Simulation summary

Q: What does HSE06+BSE give for Gd₂CN₂O₂ (P3̄m1) (remark: doubtful)?
A: The E_B of the lowest-lying direct exciton is 0.679 eV and the refractive index at 589 nm including excitonic effects is 2.056.

Task: estimate the PET-OMat-S (machine-learned potential) result for Hf6CuGa2 (P-62m).
Answer: Hill-averaged shear modulus G_H 37.95 GPa, Hill-averaged Young's modulus 102.8 GPa, elastic tensor component C11 179.3 GPa, elastic tensor component C12 63.80 GPa, elastic tensor component C13 112.6 GPa and elastic tensor component C33 122.3 GPa

Q: What does HSE06 give for In2Ti2O7 (C2/m)?
A: The shortest Ti–neighbor distance in the first coordination shell is 1.791 angstrom and the d_max from Ti to its first coordination shell is 1.876 angstrom.

Q: What does optB88-vdW give for LuWF6 (Fm-3m)?
A: The E_f is -3.00 eV atom⁻¹.

Q: What does optB88-vdW give for AsTlF₆ (R3̄) (remark: doubtful: it includes the strain energy of another functional's geometry)?
A: The E_f is -1.93 eV atom⁻¹.

Q: What does SCAN+rVV10 give for ScVTa2O8 (P2) (-1.5% biaxial strain in the (001) plane)?
A: The highest spin moment of any atom is 1.820 Bohr magnetons.

Task: estimate the PET-OMat-S+D3(BJ) (machine-learned potential) result for 1T-Gd₂CCl₂ (P3̄m1).
Answer: average volume per atom 22.0 Å^3/atom
When it is measured, the volume is 23.20 Å³/atom (diffraction).

Q: What does PBEsol give for Al₂PbZrO₆ (R3) (R3 site ordering, fraction of unlike pairs = 50%)?
A: The configurational energy relative to the ordered R3 structure containing 100% unlike pairs is 58.44 meV/atom.

Q: What does mBJ give for NaSr2Fe2N3 (C2/c) (-4.5% uniaxial strain along [100])?
A: The net spin moment is 0.00 μB/atom.

Task: estimate the CHGNet 0.3.0 (machine-learned potential) result for Sc₄SnSe₃ (Cmmm) (ε_biax = -2.25% in the (010) plane).
Answer: average volume per atom 21.3 Å^3/atom

Task: estimate the PET-MAD-S 1.6 (machine-learned potential) result for AsSb₂Se₄ (R3̄m) (remark: doubtful: it includes the strain energy of another functional's geometry).
Answer: E_f -0.10 eV atom⁻¹

Q: What does r²SCAN give for CrRu₅ (P6̄2m)?
A: The average volume per atom is 13.2 Å^3/atom.

Task: estimate the rev-vdW-DF2 result for Ba2SbTaO6 (R-3) (at 6 GPa) (remark: without LO-TO splitting).
Answer: highest Γ-point phonon frequency 779 cm⁻¹

Q: What does r²SCAN give for AgCuGa2Te3Se (P1) (P1 order with 50% unlike pairs)?
A: The average volume per atom is 27.7 Å^3/atom.

Task: estimate the PBEsol result for Y₂FeC₂ (C2/m) (ε_biax = -3% in the (001) plane).
Answer: average volume per atom 14.5 Å^3/atom

Q: What does LDA give for Hf₂Fe₂Ir₂TlGa (P4̄m2)?
A: The density of states within about 0.4 eV of the Fermi energy is 0.500 states/eV per atom.